With DFT-LDA, we obtain for Ge1 Ni1 Pt1 (space group No. 129) a density of states within about 0.4 eV of the Fermi level of 0.239 states/eV per atom.
Calculations on the (110) surface of ZrTi4 (space group I4/m) (13.9 Å film) with DFT (PBEsol) yield a surface energy of 2.05 J/m².
Calculations on Pt on the Mg site (site 1 of 2) in beta-magnesium molybdate (substitution level 1/8) with HSE06 hybrid DFT yield a calculated widest gap near the Fermi level of 2.617 eV, a calculated gap between filled and empty levels of 2.617 eV, a net spin moment of the cell of 2 μB and a largest spin moment on one atom of 1.324 μB. In experiments on MgMoO4 (C2/m), the optical gap is 4.97 eV (the energy at which the edge's Urbach tails converge, from 100 to 500 K, by optical absorption, on a single crystal).
Calculations on Ni1 Rh1 Y3(010) surface (space group No. 11) (5.9 Å thin film) with DFT (PBEsol) yield a density of states within about 0.2 eV of the Fermi level of 0.803 states/eV per atom.
With PBEsol+DMFT, we obtain for B2 RhGa a largest lasting moment of a d shell in the paramagnet of 0.040 μB, a largest instantaneous moment of a d shell of 1.173 μB and a mass enhancement of the quasiparticles of 1.084.
Calculations on an ultrathin sheet of S1 Sb4 Te5 (space group No. 8) (thickness of 2 layers) with HSE06+D3 yield a mean distance to the nearest neighbour of 2.852 Å, a height between the outermost atoms of 17.83 Å and a mean spacing of the layers of 10.31 Å.
Calculations on Hf on the Zr site in Ba3 O9 Ta1 Zr2 (space group No. 164) (substitution level 1/4) with r2SCAN meta-GGA (remark: doubtful) yield a substitution energy of -0.16 eV.
Calculations on Ag1 Ga1 Mg2 S2 Se2 (space group No. 42) with DFT (PBEsol) yield a highest zone-centre vibration of the computed cell of 350.2 cm⁻¹, a median energy of the optical transitions of 5.655 eV and an energy of mixing from Mg2AgGaS4 and Mg2AgGaSe4 in the I-42m structure of 5.126 meV/atom.
Calculations on Cu2Bi2O2SSe (space group P4mm) with MACE-MPA-0+D3(BJ) (machine-learned potential) yield a volume of 16.4 Å³ per atom.
Calculations on the (100) surface of Ta2NiGe (space group P21/m) (9.6 Å film) with r2SCAN+rVV10 yield a density of states within about 0.2 eV of the Fermi level of 0.731 states/eV per atom.
With HISS, we obtain for Mg2 O8 V3 (space group No. 12) a largest spin moment on one atom of 0.843 μB.
Calculations on Cd4 Ge3 Pt4 Si1 (space group No. 6) with PET-OMAD-S (machine-learned potential) (remark: doubtful: it relaxed to a cell whose proportions differ from the given one's by over 8%) yield a volume of 17.2 Å³ per atom.
With r2SCAN meta-GGA, we obtain for Cu1 Mn1 Ni3 Pd4 (space group No. 42) a volume of 13.1 Å³ per atom.
Calculations on a sheet of BSe (space group Fmm2) (4 layers) with HSE06+D3 yield an ionization potential of 5.80 eV.
With TPSS, we obtain for H2 Ra2 Te1(101) surface (space group No. 139) (8.5 Å thin film) (remark: doubtful: it includes the strain energy of another functional's geometry) a surface energy of 0.41 J/m².
With vdW-DF2, we obtain for Zr substituting for Lu in LuPo (space group Fm-3m) (1 in 16) (remark: doubtful: it includes the strain energy of another functional's geometry) a substitution energy of 1.08 eV.
With SOGGA, we obtain for Co4 Ni1 Pd1(11-20) surface (space group No. 156) (7.6 Å thin film) a density of states within about 0.2 eV of the Fermi level of 1.093 states/eV per atom, a spin polarisation near the Fermi level of -73.86 % and a largest spin moment on one atom of 1.948 μB.
Calculations on a neutral Ge vacancy in SnGeO4 (space group C2/m) (36-atom cell, from the pure elements) with r2SCAN meta-GGA yield a formation energy of 11.37 eV.
Calculations on In on the W site (site 1 of 2) in Mo1 S8 Sn1 W2 (space group No. 25) (substitution level 1/4) with r2SCAN+D3(BJ) yield a lattice constant a of 3.326 Å, a lattice constant b of 12.04 Å, a lattice constant c of 5.998 Å, a mean distance from the doped site to its 6 nearest neighbours of 2.599 Å and a change in volume per atom of 3.920 %.
With DFT (PBEsol), we obtain for Ti1 V3 (space group No. 129) a lowest optical phonon at the zone centre (negative if imaginary) of 39.27 cm⁻¹.
With rev-vdW-DF2, we obtain for Hf on the Sc site in Ge6 Rh7 Sc4 (space group No. 229) (substitution level 1/8) (remark: doubtful: it includes the strain energy of another functional's geometry) a substitution energy of 0.32 eV.
With DFT-LDA, we obtain for alpha-molybdenum diboride(11-20) surface (space group No. 191) (4.5 Å thin film) (remark: doubtful: it includes the strain energy of another functional's geometry) a surface energy of 2.95 J/m².
With PET-OMat-S (machine-learned potential), we obtain for Fe4 Ni5 Pd5 Pt2 (space group No. 8) a shear modulus (Hill average) of 79.88 GPa, a Young's modulus (Hill average) of 201.8 GPa and a Poisson's ratio (Hill average) of 0.263.
With DFT (PBEsol), we obtain for HfZr2Ag (space group P4/mmm) a formation energy of -0.10 eV per atom.
With r2SCAN meta-GGA, we obtain for a slab model of the (11-20) surface of Al1 Ca1 Cu2 (thickness ~10 Å, Ga replacing the outermost Al atoms) a density of states within about 0.2 eV of the Fermi level of 0.520 states/eV per atom.
With DFT (PBEsol), we obtain for Ag1 Co1 Nb1 Ru1 (space group No. 47) a bulk modulus of 227 GPa.
With DFT (PBEsol), we obtain for the (100) surface of Y5AsSb4 (space group I4/mmm) (6.4 Å film) a density of states within about 0.2 eV of the Fermi level of 0.500 states/eV per atom.
With DFT-LDA, we obtain for Ag3 Hf2 Ni1(110) surface (space group No. 99) (9.7 Å thin film) a net magnetic moment of 0.00 μB per atom.
With DFT (PBEsol), we obtain for the (10-10) surface of KRhSe2 (space group P-3m1) (6.6 Å film) an electron affinity of 4.21 eV.
With DFT (PBEsol), we obtain for Ag3 Ga2 Zn3 (space group No. 12) a bulk modulus of 91 GPa.
Calculations on the (101) surface of Sc4Zn (space group I4/mmm) (9.6 Å film) with DFT (PBEsol) yield a work function of 3.16 eV.
Calculations on a neutral Cs vacancy (next to 4 Bi and 7 Cs) in Cs5KBi2 (space group P-6m2) (32-atom cell) with r2SCAN meta-GGA yield a mean outward shift of the defect site's first shell of neighbours of -0.184 Å and a largest shift of a host atom of 1.234 Å.